* monoclinic Ca1 O5 Si1 Sn1 (C2/c, no. 15): DFT (r2SCAN) volume 12.2 Å^3/atom; vs experimental value: volume 12.13 Å³/atom (300 K, diffraction)